Within HSE06+D3(BJ), Aurivillius-phase BaBi<sub>2</sub>Nb<sub>2</sub>O<sub>9</sub> is found to have a theoretical VBM–CBM gap of 2.8 eV. As measured, BaBi2Nb2O9 (I4/mmm) has a band gap of 3.3 eV (powder, UV-visible absorption edge).
H4NiO2F2 [C2/m] was studied in PBE0-1/3, where its theoretical VBM–CBM gap equals 8.2 eV.
Within r²SCAN, Cd<sub>2</sub>SSe<sub>3</sub>Sn [P1] is found to have a theoretical VBM–CBM gap of 1.3 eV.
Ga<sub>3</sub>Pt<sub>4</sub>ScSr<sub>2</sub> [P-4m2] was studied in mBEEF, where its theoretical VBM–CBM gap equals 0.0 eV.
L21 Co<sub>2</sub>ScSn was studied in PBEsol+DMFT, where its theoretical VBM–CBM gap equals 0.0 eV.
Within vdW-DF-cx, MgScInSiO6 [R3] is found to have a theoretical VBM–CBM gap of 3.4 eV.
Within HSE, BiLa<sub>4</sub>S<sub>7</sub> [P-4m2] (pressurized to 4 GPa) is found to have a theoretical VBM–CBM gap of 0.0 eV.
Within GAM, TaW5Mo [Fmm2] (-1.5% biaxial strain in the (001) plane) is found to have a theoretical VBM–CBM gap of 0.0 eV.
Within r2SCANh, CdGeI4 [C2/m] is found to have a theoretical VBM–CBM gap of 2.7 eV.
Within HSE03, Ni<sub>6</sub>SnSr<sub>2</sub> [C2/m] is found to have a theoretical VBM–CBM gap of 0.0 eV.
AlO<sub>7</sub>ScZn<sub>4</sub> [P6<sub>3</sub>/mmc] was studied in HSE03, where its theoretical VBM–CBM gap equals 3.4 eV.
CdMgSSe [R3m] (ε_[0001] = +1.5%, uniaxial) was studied in HSE, where its theoretical VBM–CBM gap equals 2.1 eV.